Computed values

With PBEsol, we obtain for Mg6 O8 Si1 (P6<sub>3</sub>mc) a V/N of 14 Å³ per atom. Calculations on B3 Co17 Tm2 (R-3m) with PBE yield a V/N of 12 Å³ per atom. Calculations on tetragonal ZrOS (P4/nmm) (-3% uniaxial strain along [110]) with r2SCAN yield a V/N of 14 Å³ per atom. In the lab, unstrained ZrOS (P213) shows a volume of 15.40 Å³/atom (diffraction). Calculations on CaCu5-type YCu<sub>5</sub> (P6/mmm) with PBEsol yield a V/N of 14 Å³ per atom. Experimentally, YCu5 (P6/mmm) has a volume of 14.81 Å³/atom (diffraction). With PBE, we obtain for Cd1 Nb2 Se7 Zn1 (C2) a V/N of 28 Å³ per atom. With PET-OMAD-S+D3(BJ) (machine-learned potential), we obtain for As1 Ba2 Br2 Cs1 (P-6m2) (+0.75% biaxial strain in the (0001) plane) a V/N of 38 Å³ per atom. With PBE, we obtain for rock-salt TaC (+0.75% uniaxial strain along [111]) a V/N of 11 Å³ per atom. Experimentally, unstrained TaC (Fm-3m) has a volume of 11.04 Å³/atom (diffraction). With PBE, we obtain for LaBiLu2O6 (P3m1) (at 2.5 GPa) a V/N of 14 Å³ per atom. With PBE+D3(BJ), we obtain for Cd1 S3 Zn2 (I-4m2) (-1% biaxial strain in the (001) plane) a V/N of 21 Å³ per atom. Calculations on marcasite-type OsP<sub>2</sub> (Pnnm) with PBEsol yield a V/N of 15 Å³ per atom. When it is measured, the volume is 14.64 Å³/atom (diffraction). With MACE-MPA-0 (machine-learned potential), we obtain for Ba2Sc4HfZrO12 (Pm) (at 8 GPa) a V/N of 12 Å³ per atom. Calculations on ZrVO4 (Pmc21) (no spin) with PBEsol yield a V/N of 17 Å³ per atom. Calculations on Ge3 Si4 Sn3 (Imm2) (+0.75% uniaxial strain along [010]) with GFN1-xTB (tight binding) yield a V/N of 26 Å³ per atom. Calculations on N2 V1 W1 (P4/mmm) (at 2.5 GPa) with LDA yield a V/N of 9 Å³ per atom. With PBE, we obtain for B2 LaMg (Pm-3m) (remark: doubtful) a V/N of 31 Å³ per atom. In the lab, it shows a volume of 31.05 Å³/atom (diffraction). Calculations on FeAlO3 (R32) with PET-OMat-S (machine-learned potential) yield a V/N of 10 Å³ per atom. Experimentally, FeAlO3 (Pna21) has a volume of 9.85 Å³/atom (298 K, diffraction). With AM05, we obtain for Ni (I4/mmm) (at 8 GPa) a V/N of 10 Å³ per atom. Experiment gives Ni (Fm-3m) at ambient pressure a volume of 10.94 Å³/atom (diffraction). Calculations on Mo1 N2 Zr1 (P-3m1) (P-3m1 order with 8% unlike pairs) with PBEsol yield a V/N of 11 Å³ per atom. Calculations on Al2 Ga1 (I4/mmm) (+1.6% uniaxial strain along [100]) with PET-OMat-S (machine-learned potential) yield a V/N of 17 Å³ per atom. With GFN1-xTB (tight binding), we obtain for In2GaAlAs4 (R3m) a V/N of 25 Å³ per atom. With PBE+D3(BJ), we obtain for Mo1 Nb1 S2 Se2 (Pm) a V/N of 19 Å³ per atom. Calculations on As3 Ga1 In2 (I-4m2) with PBEsol yield a V/N of 26 Å³ per atom. With MACE-MPA-0 (machine-learned potential), we obtain for O6 Sn1 Sr2 Ti1 (Pmm2) a V/N of 13 Å³ per atom. Calculations on Ir1 Mo2 (Fm-3m) with PBE yield a V/N of 18 Å³ per atom. Calculations on Si6 Ta2 Ti1 (C222) with PET-OMat-S (machine-learned potential) yield a V/N of 15 Å³ per atom. With SevenNet-l3i5 (machine-learned potential), we obtain for Cu1 Se1 (Fm-3m) a V/N of 17 Å³ per atom. In the lab, Cu1 Se1 (P63/mmc) shows a volume of 19.31 Å³/atom (diffraction). Calculations on N6 Ta1 W4 Zr1 (P3m1) (+1.5% biaxial strain in the (0001) plane) with PBEsol yield a V/N of 11 Å³ per atom. Calculations on rutile SnO<sub>2</sub> (P4<sub>2</sub>/mnm) (+2% biaxial strain in the (001) plane) with MACE-MPA-0 (machine-learned potential) yield a V/N of 13 Å³ per atom. Experiment gives unstrained SnO2 (P42/mnm) a volume of 11.91 Å³/atom (diffraction). With PBEsol, we obtain for In1 N7 Sc6 (C2/m) a V/N of 11 Å³ per atom. With PBE+U, we obtain for Ba1 O6 Pb1 Ti2 (Pmm2) a V/N of 13 Å³ per atom. Calculations on spinel Y2CdS4 (Fd-3m) (+1.5% biaxial strain in the (001) plane) with LDA yield a V/N of 24 Å³ per atom. With LDA, we obtain for Ag1 Br2 K1 (P-3m1) (-0.75% biaxial strain in the (0001) plane) a V/N of 27 Å³ per atom.